Computed values

1. In₂SbP (space group No. 115), with the lattice vectors of In₂AsP: revPBE calculated band gap 0.0 eV
2. HgMg₃S₃Se (space group No. 156): LDA (remark: doubtful: it includes the strain energy of another functional's geometry) energy of formation -1.1 eV per atom
3. BiSbSe3, sheet: r2SCAN (remark: doubtful) electron affinity 5.0 eV
4. Ni₃Cu (space group No. 139): PBE net moment 0.4 μB per atom
5. WMoCo₆ (space group No. 187), ε_[112̄0] = -1.5%, uniaxial: SevenNet-0 (machine-learned potential) volume 12 Å³ per atom
6. CoNi₂Cu₃Sn₂ (space group No. 6), ε_[100] = +3%, uniaxial: r2SCAN density of states within about 0.2 eV of the Fermi level 0.572 states/eV per atom, energy relative to the unstrained cell 4.170 meV/atom, uniaxial stress, positive in tension 3.368 GPa
7. Al₄AsSb₃ (space group No. 38): PBEsol+D3 calculated smallest direct gap 0.500 eV
8. NiFe (space group No. 129), +2% biaxial strain in (110), no Poisson relaxation: PBE calculated band gap 0.0 eV
9. SnSSe (space group C2), I212121 order: MACE-MPA-0 (machine-learned potential) volume 31 Å³ per atom
10. face-centered cubic nickel, AFM stacking of FM (001) layers: PBE (remark: doubtful) density of states within about 0.4 eV of the Fermi level 2.095 states/eV per atom
11. thallium arsenic selenide (space group No. 160): PBE (remark: doubtful) hole mass (harmonic mean over directions) 0.485 m_e
12. Zr₄CN₃ (space group No. 221): PBE (remark: doubtful: it includes the strain energy of another functional's geometry) energy of formation -1.6 eV per atom
13. MgZn2O3 (space group P3m1), +3% biaxial strain in the (0001) plane, other dimensions held: PBE mean electron mass 0.20 electron masses
14. Nb5MoC3N3 (space group P3m1), +1.5% biaxial strain in the (0001) plane, other dimensions held: PBE density of states within about 0.4 eV of the Fermi level 0.470 states/eV per atom, energy relative to the unstrained cell 10.49 meV/atom, mean in-plane stress, positive in tension 10.19 GPa
15. bcc Fe (space group Im-3m): LDA density of states within about 0.2 eV of the Fermi level 0.948 states/eV per atom, mean Fermi velocity 4.292 10⁵ m/s, spin polarisation near the Fermi level 39.54 %, shear modulus (Hill average) 116.5 GPa, Young's modulus (Hill average) 303.8 GPa, elastic constant C11 360.9 GPa [experiment: shear modulus = 84 GPa (α, bcc), Young's modulus = 210 GPa (99% Fe), C11 = 237 GPa (α, single crystal)]
16. VZrTiS₆, 2D form: HSE03 calculated band gap 0.0 eV
17. IrPtCu₆ (space group No. 187): MACE-MPA-0 (machine-learned potential) lowest optical phonon at the zone centre (negative if imaginary) 66.54 cm⁻¹
18. Mg₃Si (space group No. 176): PBEsol density 2.093 g/cm³, mean distance to the nearest neighbour 2.732 Å, lattice constant a 6.453 Å, lattice constant c 4.444 Å, mean distance from the Si site to its 9 nearest neighbours 2.819 Å
19. WMoS₄ (space group No. 187), +5.4% shear deformation between [11̄00] and [0001]: B3LYP calculated smallest direct gap 2.551 eV [experiment: unstrained Mo0.5W0.5S2 (alloy, P63/mmc): smallest direct gap = 1.86 eV (300 K, A exciton transition energy, exciton binding not added)]
20. Y₂V₂O₇ (space group No. 227): PBE+U net moment 0.2 μB per atom
21. TiSe2 (space group P42/nmc), at 2 GPa: PBE lattice constant a 4.433 Å, lattice constant c 6.412 Å, density 5.423 g/cm³, mean distance to the nearest neighbour 2.561 Å, mean distance from the Ti site to its 4 nearest neighbours 2.561 Å [experiment: TiSe2 (hexagonal, P-3m1) at ambient pressure: density = 5.26 g/cm³]
22. In₂NP (space group No. 187): r2SCAN (remark: doubtful: it includes the strain energy of another functional's geometry) energy of formation 0.5 eV per atom
23. zinc chloride, 2D form, under an in-plane biaxial strain of -2%: PET-MAD-S 1.6 (machine-learned potential) energy relative to the unstrained cell 6.062 meV/atom, mean in-plane stress, positive in tension -1.388 N/m
24. K₂AgF₃ (space group No. 164): PBEsol mean electron mass 0.67 electron masses
25. yttrium oxytelluride (space group No. 139), (001) plane strained biaxially by +2%: PBEsol volume 19 Å³ per atom
26. MgCdS₂O₈ (space group No. 38): SevenNet-l3i5 (machine-learned potential) lowest optical phonon at the zone centre (negative if imaginary) 47.63 cm⁻¹
27. Au₈SbAs₃ (space group No. 38): PBE density 13.21 g/cm³, mean distance to the nearest neighbour 2.700 Å, lattice constant a 4.231 Å, lattice constant b 8.318 Å, lattice constant c 13.73 Å, mean distance from the Au site to its first shell of neighbours 2.983 Å
28. hexagonal lithium iodide: HSE06 calculated smallest direct gap 5.151 eV [experiment: LiI (P63mc): optical gap = 6.12 eV (film, exciton spectrum)]
29. YSc₂In₂N₅ (space group No. 44): SevenNet-l3i5 (machine-learned potential) energy of formation -1.0 eV per atom
30. InGa₃N₄ (space group No. 115), (001) plane strained biaxially by -1.2%: PBEsol lowest optical phonon at the zone centre (negative if imaginary) 105.0 cm⁻¹
31. hieratite (potassium hexafluorosilicate), (001) plane strained biaxially by +3%: r2SCAN (remark: without LO-TO splitting) top optical phonon 747 cm⁻¹ [experiment: unstrained K2SiF6 (cubic, Fm-3m): highest zone-centre phonon = 722 cm⁻¹ (powder, infrared and INS)]
32. rock-salt lead telluride: r2SCAN volume 35 Å³ per atom [experiment: volume = 33.61 Å³/atom (298 K, diffraction)]